Formula  Symmetry  System  Functional  Remark  Result  observed
triclinic magnesium cadmium zinc sulfide (Mg2Cd2ZnS5)  P1  ordered P1 structure with 50% unlike-atom pairs  sX-LDA  doubtful: it includes the strain energy of another functional's geometry  total-energy difference E − E(ordered Cm) 1.745 meV atom⁻¹  -
orthorhombic Zr10Cu4InGa intermetallic  Cmmm  -  r2SCAN  -  longest center-to-vertex distance in the Ga coordination polyhedron 3.113 Å  -
tetragonal diiron boride (Fe2B)  I4/mcm  +2.4% isotropic strain within the (001) plane  PBEsol  doubtful  total energy per atom referenced to zero strain 16.45 meV atom⁻¹  -
orthorhombic Ta3Ru3Pd2 intermetallic  Pmmm  -1.5% isotropic strain within the (100) plane  WC  -  calculated bandgap 0.00 eV  -
MgYPd4SnPb  C2/m  -  r2SCAN  -  D(E) averaged from about 0.4 eV below to about 0.4 eV above EF 0.403 states/eV per atom  -
hexagonal europium (Eu)  P63/mmc  -  r2SCAN  -  c12 13.33 GPa; c13 6.43 GPa; c33 34.19 GPa; c44 9.77 GPa; maximum atom-resolved spin moment 6.777 μB; Poisson's ratio νH in the Hill approximation 0.239  Eu (Im-3m): ordered moment 5.9 μB (for Eu, average atomic moment, neutron diffraction), Poisson's ratio 0.152 (CRC handbook value)
La3Cu4In4  I-43m  -  PET-OMat-S (machine-learned potential)  -  bulk modulus K 66 GPa  -
cubic calcium bismuth oxide (CaBi2O4)  Fd-3m  -  MACE-MPA-0+D3(BJ) (machine-learned potential)  -  formation energy -1.88 eV per atom  -
monoclinic barium calcium copper phosphide (BaCaCu8P4)  C2/m  -0.75% isotropic strain within the (100) plane  PBEsol  -  volume 15.6 Å^3/atom  -
Rh7In  Fm-3m  -  r2SCAN+SOC  -  D(E) averaged from about 0.2 eV below to about 0.2 eV above EF 1.017 states/eV per atom  -
C12Cl8AuN5O3  C2  -  SevenNet-l3i5+D3(BJ) (machine-learned potential)  -  formation energy -0.01 eV per atom  -
GaBN2  P-6m2  at 1 GPa  TASK  -  effective mass of electrons 0.74 m_0  -
hexagonal B2 C2 Li1 Na1  P-6m2  under uniaxial strain of +3% in the [0001] direction, other dimensions fixed  r2SCAN  -  calculated bandgap 1.04 eV  -
post-aragonite calcium carbonate  -  under an applied pressure of 6 GPa  rSCAN  -  volume 9.8 Å^3/atom  CaCO3 (R-3c) at ambient pressure: volume 12.22 Å³/atom (diffraction)
orthorhombic Nb5Bi intermetallic  Cmmm  -  PET-OMat-S (machine-learned potential)  -  min. optical phonon freq. at Γ (imag. as negative) 71.42 cm^-1  -
Mg5Co6Al  Immm  -  PBEsol  -  magnetic moment 0.27 μB per atom  -
hexagonal MgHf5 intermetallic  P-62m  -  MACE-MPA-0 (machine-learned potential)  -  bulk modulus K 105 GPa  -
CsRbIrCl4Br2  I-4m2  +3.6% biaxial strain in the (001) plane  optB88-vdW  doubtful: the smearing may have much effect on the result  magnetic moment 0.00 μB per atom  -
trigonal lead cadmium tin telluride (PbCdSnTe3)  P3m1  +1.2% isotropic strain within the (0001) plane  PET-OMat-S (machine-learned potential)  -  total energy per atom referenced to zero strain 1.401 meV atom⁻¹; average in-plane normal stress (+ tensile, − compressive) 0.596 GPa  -
tetragonal lanthanum bismuth arsenide (La2BiAs)  P4/mmm  -  r2SCAN  -  D_calc 6.984 g/cm3; average distance from each atom to its closest neighbor 3.219 Å; unit-cell parameter a 4.553 Å; c-axis length 6.444 Å; average Bi-site bond length (6 nearest neighbors) 3.220 Å  -
TaNb2W3Al2  C2  -  revTPSS  -  D(E) averaged from about 0.2 eV below to about 0.2 eV above EF 0.980 states/eV per atom  -
LiVPtHg  F-43m  -  PET-OMat-S+D3(BJ) (machine-learned potential)  -  aggregate compressional wave velocity VP 3.718 km/s; transverse elastic wave velocity in the polycrystal 1.357 km/s; θD from the mean sound velocity 186.8 K  -
trigonal tantalum niobium chromium carbide (Ta3Nb2CrC6)  P3m1  -1.5% [1-100] uniaxial strain  r2SCAN  -  magnetic moment 0.18 μB per atom  -
hexagonal Al1 C2 Ge1 Nb4  P-6m2  -  PET-OMat-S (machine-learned potential)  -  c44 134.2 GPa; Poisson's ratio νH in the Hill approximation 0.252; aggregate compressional wave velocity VP 6.798 km/s; transverse elastic wave velocity in the polycrystal 3.916 km/s; θD from the mean sound velocity 528.2 K  -